According to HSE, CaHN (space group #107) has a calculated band gap of 3.48 eV.

At the HSE level, TlLi<sub>2</sub>I<sub>3</sub> (space group #115) (at 3 GPa) shows a calculated band gap of 3.33 eV.

According to HSE, Ru<sub>2</sub>GeZn (space group #123) has a calculated band gap of 0.00 eV.

According to DD-PBE0+SOC, In<sub>2</sub>Ba<sub>2</sub>O<sub>5</sub> (space group #46) (+2% biaxial strain in the (001) plane) has a calculated band gap of 2.67 eV. In the lab, In2Ba2O5 (Ima2) shows an optical gap of 2.94 eV (at an unstated temperature, by diffuse reflectance spectroscopy, on a polycrystal).

At the HSE level, Cs<sub>3</sub>FI<sub>2</sub> (space group #164) shows a calculated band gap of 4.77 eV.

According to r²SCAN, ZnHg<sub>2</sub>Be<sub>3</sub>S<sub>6</sub> (space group #156) (-3.6% biaxial strain in the (0001) plane, other dimensions held) has a calculated band gap of 0.32 eV.

At the HSE level, Al<sub>3</sub>GaIn<sub>2</sub>Sb<sub>6</sub> (space group #21) shows a calculated band gap of 1.19 eV.

At the HSE level, InAl2P3 (space group I-4m2) (+1% biaxial strain in the (001) plane) shows a calculated band gap of 2.31 eV.

At the DFT-LDA level, AlVO4 (space group F-43m) (-1% biaxial strain in the (001) plane) shows a calculated band gap of 3.34 eV.

At the r2SCAN+D3(BJ) level, InBi<sub>3</sub>S<sub>6</sub> (space group #160) shows a calculated band gap of 1.20 eV.

At the HSE12 level, PtSe<sub>2</sub> (space group #227) (on the lattice of PtS2) shows a calculated band gap of 0.94 eV. Experimentally, PtSe2 (1T, P-3m1) has a band gap of 0.62 eV (film, bilayer, scanning tunneling spectroscopy).

According to SCAN, In<sub>2</sub>Ag<sub>2</sub>GeO<sub>6</sub> (space group #12) has a calculated band gap of 0.88 eV.

According to GGA-PBEsol, Sc<sub>4</sub>PSe<sub>3</sub> (space group #221) (+1% biaxial strain in the (111) plane) has a calculated band gap of 0.00 eV.

At the DFT-LDA level, Bi<sub>2</sub>O<sub>2</sub>Te (space group #139) (+0.8% biaxial strain in the (001) plane) shows a calculated band gap of 0.00 eV.

At the HSE level, ScAlN2 (space group I41/amd) (+1.5% biaxial strain in the (001) plane, other dimensions held) shows a calculated band gap of 2.14 eV.

According to GGA-PBEsol, GaK<sub>4</sub>I<sub>5</sub> (space group #79) has a calculated band gap of 2.91 eV.

According to r2SCAN0, AgScTe<sub>2</sub> (space group #160) has a calculated band gap of 1.73 eV.

According to HSE, TiZrMgO<sub>5</sub> (space group #36) (at 2 GPa) has a calculated band gap of 5.03 eV.

At the DFT-LDA level, ordered Hf<sub>0.5</sub>Zr<sub>0.5</sub>Ni<sub>2</sub>Cu<sub>3</sub> (space group #71) shows a calculated band gap of 0.00 eV.

According to HSE, La2ZnIn (space group Pmm2) has a calculated band gap of 0.00 eV.

At the vdW-DF3-opt1 level, Na3PSe4 (space group Pmn21) shows a calculated band gap of 1.80 eV.

According to r²SCAN, Be3Hg5S6Se2 (space group P3m1) has a calculated band gap of 0.00 eV.

At the HSE level, Ni<sub>3</sub>CoTa<sub>2</sub> (space group #166) shows a calculated band gap of 0.00 eV.

At the optPBE-vdW level, TiIrSi2 (space group Pmc21) shows a calculated band gap of 0.00 eV.